## tetragonal ZnTiGa2 (P4/mmm), keeping the MgTiGa2 lattice
MS-B86bl results
computed VBM–CBM gap: 0.00 eV

## rhombohedral LaFeO3 (R-3c), -1% uniaxial strain along [0001]
DFT-LDA results
computed VBM–CBM gap: 0.00 eV

## cubic Cr6PdPtN2 (Fm-3m)
HSE12s results
computed VBM–CBM gap: 0.00 eV

## cubic ordered Cd0.25Zn0.75O (P-43m), keeping the MgZn3O4 lattice
rSCAN results
computed VBM–CBM gap: 0.79 eV
experiment: Cd0.25Zn0.75O (alloy, P63mc): band gap 2.46 eV (film, near-band-edge luminescence)

## tetragonal K2GaCl5 (I4mm)
HSE results
computed VBM–CBM gap: 4.95 eV

## monoclinic YScAl2N4 (C2/m), biaxially strained by +2.4% in the (010) plane
GGA-PBEsol results
computed VBM–CBM gap: 0.71 eV

## trigonal ordered Rb0.5Na0.5AgTe (P-3m1)
optB88-vdW results
computed VBM–CBM gap: 0.65 eV

## tetragonal Na2ZnSiSe4 (I-42m)
HSEsol results
computed VBM–CBM gap: 2.95 eV

## monoclinic Lu3H3I2ClBr3 (Cm)
r²SCAN-L results
computed VBM–CBM gap: 3.70 eV

## tetragonal ordered In0.5Sc0.5N (I-42d)
DD-RSH-CAM results
computed VBM–CBM gap: 3.10 eV

## hexagonal Mo2BSi (P63/mmc), keeping the Mo2BGe lattice
HSE results
computed VBM–CBM gap: 0.00 eV

## TaNi5 (F-43m), -1.2% uniaxial strain along [111]
GGA-PBEsol results
computed VBM–CBM gap: 0.00 eV

## hexagonal LiAuSi2 (P-6m2)
HSE results
computed VBM–CBM gap: 0.29 eV

## monoclinic Zn2TiO4 (C2/m), keeping the Zn2HfO4 lattice
HSE results
computed VBM–CBM gap: 3.82 eV
experiment: unstrained Zn2TiO4 (cubic inverse spinel, Fd-3m): optical gap 3.44 eV (direct Tauc plot, phase assigned within multiphase powder, diffuse reflectance Tauc plot)

## CaPtN (P42/mmc), +1.5% biaxial strain in the (110) plane
HSE results
computed VBM–CBM gap: 0.00 eV

## orthorhombic Pb3GeS3Se (Pmmm)
GGA-PBEsol results
computed VBM–CBM gap: 0.00 eV